formula & symmetry & case & functional & remark & result & experimental value \\
\hline
In$_{3}$Al$_{3}$P$_{3}$Sb$_{2}$As & Amm2 & - & DFT-PBE & - & DOS within ~0.4 eV of E$_{F}$ 0.041 states/eV per atom; configurational energy (Pmm2 ordering taken as zero) -4.921 meV per atom & - \\
Ba$_{2}$SrTi$_{3}$O$_{9}$ & P3m1 & - & RPBE & - & average volume per atom 13.6 Å³/atom & - \\
Sn$_{4}$P$_{3}$ (tetratin triphosphide) & R-3m & - & r2SCAN+rVV10 & doubtful: it includes the strain energy of another functional's geometry & enthalpy of formation -0.04 eV atom⁻¹ & - \\
BaRu$_{2}$Sb$_{2}$S & P4/mmm & - & DFT-PBEsol & - & enthalpy of formation -0.36 eV atom⁻¹ & - \\
CaMnF$_{2}$I$_{2}$ & R-3m & lattice fixed to that of CaHgF$_{2}$I$_{2}$ & RPBE & - & magnetic moment per atom 0.83 μB/atom & - \\
trigonal tellurium & P3$_{1}$21 & +1% (0001) biaxial strain & PBE+D3(BJ) & - & wavenumber of the lowest-lying optical phonon at the Brillouin zone centre (negative if imaginary) 81.96 cm^-1 & - \\
Al$_{3}$B$_{3}$N$_{4}$Sb$_{2}$ & Amm2 & - & PBE+D3(BJ) & - & average volume per atom 13.5 Å³/atom & - \\
GeSi$_{2}$O$_{6}$ & C222 & uniaxial strain ε = +0.8% along [001] & PET-OMat-S (machine-learned potential) & - & average volume per atom 14.9 Å³/atom & - \\
HfSiO$_{4}$ (hafnium(IV) silicate) & P-42$_{1}$m & under 10 GPa pressure & PET-MAD-S 1.6 (machine-learned potential) & - & average volume per atom 9.7 Å³/atom & HfSiO4 (I41/amd) at ambient pressure: volume 10.73 Å³/atom (diffraction) \\
hexagonal caesium magnesium chloride & P6$_{3}$/mmc & biaxially strained by -3.6% in the (0001) plane, cell otherwise fixed & HSE06@PBE & - & theoretical VBM–CBM gap 6.68 eV & unstrained CsMgCl3 (P63/mmc): band gap 8.5 eV \\
AuCuBrI & P3m1 & - & PET-MAD-S 1.6+D3(BJ) (machine-learned potential) & without LO-TO splitting & maximum zone-center phonon frequency (no LO-TO splitting) 174 cm^-1 & - \\
ordered GeS$_{1.5}$Se$_{0.5}$ & - & 2D sheet & DFT (LDA) & doubtful: the gap is so narrow that the bands may be crossed or inverted & theoretical minimum direct band gap 0.181 eV & - \\
AgIn2N & P4/mmm & - & DFT-PBEsol & - & average volume per atom 23.9 Å³/atom & - \\
CaCd2P2 & P-3m1 & +2% biaxial strain in the (0001) plane & DFT-PBE & - & average electron effective mass 0.18 m_e & - \\
PbTi2SnO6 & R32 & - & DFT-PBE & - & theoretical VBM–CBM gap 1.12 eV & - \\
Nb$_{3}$MoS$_{8}$ & Pmm2 & - & vdW-DF-C09 & - & average volume per atom 18.5 Å³/atom & - \\
Hf$_{2}$Ti$_{2}$MoN$_{5}$ & R3m & - & DFT (LDA) & - & theoretical VBM–CBM gap 0.00 eV & - \\
hcp elemental cadmium & P6$_{3}$/mmc & - & r2SCAN+SOC & - & average volume per atom 22.0 Å³/atom & volume 21.59 Å³/atom (diffraction) \\
GaAlBN$_{3}$ & P3m1 & under 7.5 GPa pressure & hybrid DFT (HSE06) & - & theoretical minimum direct band gap 4.959 eV & - \\
VCr$_{2}$Ta$_{3}$C$_{6}$ & P3 & - & DFT (LDA) & - & DOS within ~0.4 eV of E$_{F}$ 0.490 states/eV per atom & - \\
WO$_{3}$ (tungstic oxide) & Pm-3m & uniaxial strain ε = -2% along [110] & DFT-PBE & - & average volume per atom 13.9 Å³/atom & unstrained WO3 (P21/c): volume 13.22 Å³/atom (diffraction) \\
WTe$_{2}$ (tungsten(IV) telluride) & - & 2D sheet & HSE06@PBE & - & EA 3.11 eV & - \\
ordered WS$_{0.5}$Se$_{1.5}$ & Pmm2 & - & r2SCAN+rVV10 & - & configurational energy (Pmn21 ordering taken as zero) 0.384 meV per atom & - \\
Ba$_{2}$TiSnO$_{6}$ & P4/mmm & biaxially strained by +3% in the (001) plane, cell otherwise fixed & DFT-PBEsol & - & strain-induced change in total energy 26.10 meV per atom; mean in-plane stress σ$_{∥}$ (positive = tensile) 9.809 GPa & - \\